Computed values

According to PET-OMAD-S (machine-learned potential), rhombohedral LiNbO₃ (space group R3c, No. 161) ([112̄0] axis strained uniaxially by -0.5%) has an E(ε) − E(0) of 0.159 meV per atom and a uniaxial normal stress (compression negative) of -0.944 GPa. According to PW91, an ultrathin sheet of ordered Cd₀.₅Zn₀.₅F₂ (+1.2% uniaxial strain along the shortest lattice vector) has a theoretical direct gap Eg,dir of 4.057 eV. At the revPBE level, Cu2Se (space group Pn-3m) shows an average volume per atom of 25.9 Å3/atom. In experiments on Cu2Se (F-43m), the volume is 16.60 Å³/atom (diffraction). At the AM05 level, ScGaN2 (space group R-3m) shows an average volume per atom of 10.4 Å3/atom. At the DFT (LDA) level, cubic Rb₃Bi shows a formation enthalpy of -0.49 eV/atom. According to DFT-PBEsol, orthorhombic BAlNSb (space group Pmm2, No. 25) (pressure: 6 GPa) has a theoretical E_gap of 0.00 eV. According to PBE+U, Li3CrAl2O6 (space group P21/c) has an a-axis lattice constant of 5.053 Å, a cell length b of 5.627 Å, a length of lattice vector c of 9.804 Å and a β (conventional cell) of 115.2 deg. At the DFT-PBEsol level, TlBiS2 (space group R-3m) (-3.6% uniaxial strain along [11-20]) shows an a-axis lattice constant of 4.076 Å, a length of lattice vector c of 22.03 Å, a crystallographic density Dx of 7.686 g/cc, an avg. NN distance rNN of 2.889 Å, a minimum first-shell distance around Bi of 2.812 Å and a distance from bismuth to the furthest atom in its first coordination sphere of 2.832 Å. In the lab, unstrained TlBiS2 (rhombohedral, R-3m) shows a = 4.15 Å.